First-principles data

DFT (r2SCAN) gives Y16Bi15CuO48 (No. 1) a density of 6.96 g/cm^3, a formation energy ΔE_cp relative to the most competing phases of 87 meV/atom and a cohesive energy (E_coh) of 5.50 eV/atom. r2SCAN+rVV10 gives the (010) facet of Li3AlGeO5 (No. 33) an E_vac − E_CBM (semilocal DFT) of 1.84 eV and a semi-local DFT ionization potential (IP) of 6.71 eV. DFT (r2SCAN) predicts that NaTi2SbO6 (P4mm) has a bulk modulus of 69 GPa. r2SCAN+rVV10 predicts that interstitial C in Zn2Sn2Sb3P (C2) has a binding energy of a single interstitial C atom of -3.66 eV, a relaxation volume Ω_rel of an interstitial carbon atom of 15.3 Å3 and a C-induced change in net cell magnetic moment (one atom added) of 2 μB. DFT (r2SCAN) predicts that TiNiP (No. 62) has a net magnetization of 0.00 Bohr magnetons per atom. an optimally tuned hybrid with spin-orbit coupling gives ordered NaIn0.5Al0.5Te2 (No. 82) a theoretical VBM–CBM gap of 2.98 eV. RPBE predicts that CoNi7Si8 (No. 2) has a DFT-RPBE adsorption energy E_ads of N of -0.07 eV. DFT (r2SCAN) gives the (211) facet of body-centered cubic elemental barium a surface energy per unit area of 0.39 J/m². In the lab, Cd2P2O7 (P-1) shows a volume of 12.12 Å³/atom (292 K, diffraction). DFT (r2SCAN) predicts that cadmium diphosphate (Cd2P2O7) (No. 12) has an atomic volume of 12.5 Å^3/atom. DFT (r2SCAN) predicts that the (101) facet of molybdenum digermanide (MoGe2) (No. 62) has a surface energy per unit area of 1.83 J/m². DFT (r2SCAN) gives the (100) surface of Mo5Mn6Si8 (Pnma) a vacuum work function of 4.81 eV. DFT (r2SCAN) gives the (103) surface of ScPt2In7 (I4/mmm) a vacuum work function of 3.91 eV. DFT (LDA) predicts that MgTa2N3 (No. 193) has a net magnetization of 0.00 Bohr magnetons per atom. r2SCAN, with the LDA for the positron gives Zn2VN3 (Cmc21) a positron bulk lifetime τ_b of 152 ps. DFT (r2SCAN) predicts that CeB12 (Fm-3m) has a density of 4.19 g/cm^3, a formation energy ΔE_cp relative to the most competing phases of 57 meV/atom, a cohesive energy (E_coh) of 6.28 eV/atom and a DOS at E_F of 0.24 per eV per atom. DFT (r2SCAN) gives B2 strontium monoxide a net magnetization of 0.00 Bohr magnetons per atom. DFT (r2SCAN) gives Y5Si3 (No. 193) an E_form of -0.78 eV/atom. DFT (r2SCAN) predicts that Ti2WRe (No. 225) has a bulk modulus of 219 GPa. the study of doping limits (r2SCAN, against HSE06's band edges) predicts that lithium aluminum diselenide (LiAlSe2) (No. 33) has an upper limit of the Fermi level under n-type doping, measured down from the CBM of 0.82 eV, a p-type dopability limit above the valence band edge of 0.57 eV and a larger of the n-type and p-type doping limits of 0.82 eV. DFT (r2SCAN) gives a H interstitial in BaPtAs (No. 198) a binding energy of a single interstitial H atom of -0.21 eV, a relaxation volume Ω_rel of an interstitial hydrogen atom of 3.4 Å3 and a H-induced change in net cell magnetic moment (one atom added) of 0.00 μB. DFT (r2SCAN) gives the (001) facet of Sr2HfO4 (No. 138) a valence band maximum below the vacuum level of 4.35 eV. hybrid DFT (HSE06) gives Ba2SnTe3 (C2/c) a theoretical lowest direct bandgap of 2.27 eV and a theoretical band gap in the presence of spin-orbit coupling of 2.16 eV. DFT (r2SCAN) gives IrAl3 (No. 194) an E_form of -0.74 eV/atom. r2SCAN+rVV10 predicts that ZnZrN2 (I41/amd) has a shear modulus of 91 GPa and a Young modulus of 236 GPa.